Compound, Space group, System, Theory, Remark, Result, expt.
α-LiH2N, I-4, -4.5% biaxial strain in the (110) plane, optB88-vdW, -, calculated Eg^dir 3.797 eV, -
Ga₈Fe₃Lu₃, Immm, -, PBE, -, ΔEf -0.4 eV per atom, -
HgAgAsS₃, Cc, ε_biax = -0.5% in the (001) plane, mBJ, -, calculated band-gap energy 1.8 eV, unstrained HgAgAsS3 (Cc): band gap 1.9 eV (powder)
ordered SrHf₀.₅Ti₀.₅O₃, Pmm2, ε_biax = +1.5% in the (010) plane, r2SCAN, doubtful, hole effective mass (harmonic mean over directions) 1.337 m₀, -
ScSb₃SeTe₅, Pm, -, PBE+D3(BJ), -, calculated band-gap energy 0.4 eV, -
NiPdPtFe, P2/m, uniaxial [100] strain of +1.5%, LDA, -, calculated band-gap energy 0.0 eV, -
RuPBr, P6̄m2, at 0.5 GPa, r2SCAN, -, DOS within ~0.2 eV of EF 0.379 states/eV per atom; spin polarization P close to the Fermi level -14.08 %; maximum site-projected spin moment 2.957 μB, -
CuLuNBr, P3m1, -, PET-OMat-S (machine-learned potential), without LO-TO splitting, highest optical phonon frequency at Γ 590 cm⁻¹, -
Hf3TiN4, P21/m, -1.2% biaxial strain in the (100) plane, PBEsol, -, DOS within ~0.4 eV of EF 0.324 states/eV per atom; elastic strain energy 5.765 meV/atom; direction-averaged in-plane stress σip (positive for tension) -6.881 GPa, -
Lu3Mn3Ga2Si, P-6, -3% biaxial strain in the (0001) plane, PBEsol, -, lattice constant a 6.473 Å; unit-cell parameter c 4.154 Å; density 9.446 g/cm³; avg. NN distance rNN 2.632 Å; d_min(Lu–first shell) 2.807 Å; largest Lu–ligand distance in the first coordination shell 3.348 Å, -
AlN, -, -, PBEsol, -, density 3.253 g/cm³; avg. NN distance rNN 1.892 Å; lattice constant a 3.114 Å; unit-cell parameter c 4.984 Å; mean bond length between the Al site and its 4 nearest neighbours 1.895 Å, "density 3.27 g/cm³ (cph, from lattice parameter), a = 3.112 Å (wurtzite)"
simple cubic Sb, -, at 2 GPa, LDA, -, volume per atom 27 Å³/atom, Sb (Pm-3m) at ambient pressure: volume 31.55 Å³/atom (diffraction)
Ge3Si5, R3m, -, PBEsol, -, calculated Eg^dir 0.970 eV, -
V₃O₂F₄, Pmn2₁, lattice parameters set to Mn₃O₂F₄ values, RPBE, -, net magnetization 0.8 μB per atom, -
MnEuO₂, R3̄m, ε_biax = +1% in the (0001) plane, PBE, not the ground state, lattice constant a 3.456 Å; unit-cell parameter c 15.92 Å; density 7.227 g/cm³; avg. NN distance rNN 2.363 Å; d_min(O–first shell) 2.327 Å; largest O–ligand distance in the first coordination shell 2.470 Å, -
ordered Ag₃OCl₀.₅I₀.₅, P4/mmm, -, PBE, -, density 7.228 g/cm³; avg. NN distance rNN 2.459 Å; lattice constant a 4.614 Å; unit-cell parameter c 9.080 Å; mean bond length between the Ag site and its 2 nearest neighbours 2.299 Å, -